Simulation summary

When O3-lithium cobalt oxide (using the r2SCAN+U-optimized structure) is calculated with an optimally tuned hybrid, the calculated Eg is 2.90 eV.
We ran PBEsol on szomolnokite (FeSO4·H2O) and found that its bulk modulus K is 52 GPa. As measured, FeSO4·H2O (C2/c) has a bulk modulus of 45 GPa (high-pressure diffraction).
When MnP-type cobalt monophosphide is calculated with PBE+U, the effective isotropic shear modulus μ is 106 GPa, the E_iso is 267 GPa, the isotropic Poisson's ratio is 0.260, the c11 is 349 GPa, the c12 is 117 GPa and the c13 is 105 GPa.
When tetragonal TlInTe2 [I4/mcm] (on the r2SCAN+rVV10 structure) is calculated with an optimally tuned hybrid with spin-orbit coupling, the calculated smallest valence-to-conduction band separation at the same k-point is 0.92 eV.
We ran HSE06 on montebrasite (LiAl(PO4)(OH)) and found that its static dielectric constant ε0 is 7.0.
When sodium magnesium fluoride [Pnma, #62] is calculated with LAK, the length of lattice vector a is 5.456 Å, the length of lattice vector b is 7.567 Å and the c lattice constant is 5.287 Å. In experiments on NaMgF3 (Pnma), a = 5.481, b = 7.634, c = 5.329 Å (25 K, diffraction, on the paper's own axes).
We ran r²SCAN on Co2MnSn [Fm-3m] and found that its ΔEf is -0.13 eV atom⁻¹. Experiment gives Co2MnSn (Fm-3m) a formation enthalpy of -62.5 kJ/mol (give or take 0.029, at 298 K, by direct synthesis calorimetry).
When orthorhombic dimolybdenum carbide is calculated with BEEF-vdW, with its ensemble's spread, the ΔEf is -0.11 eV atom⁻¹. Experiment gives Mo2C (Pbcn) a formation enthalpy of -52.3 kJ/mol (orthorhombic, 298 K).
We ran r2SCAN0 on Sm-211 (BaSm2CuO5) and found that its length of lattice vector a is 12.333 Å, its length of lattice vector b is 5.735 Å and its c lattice constant is 7.254 Å. When it is measured, a = 12.405, b = 5.744, c = 7.283 Å (diffraction, on the paper's own axes).
We ran rev-vdW-DF2 on CsGdCdSe3 [Cmcm, #63] and found that its spin moment at the Gd site is 6.88 μ_B.
We ran SCAN on rhodium triantimonide [Im-3, #204] and found that its atomic volume is 24.8 Å³ per atom. As measured, it has a volume of 24.59 Å³/atom (diffraction).
When L12 uranium trialuminide is calculated with r²SCAN, the ΔEf is -0.28 eV atom⁻¹. Measurements on it find a formation enthalpy of -27.3 kcal/mol (298 K).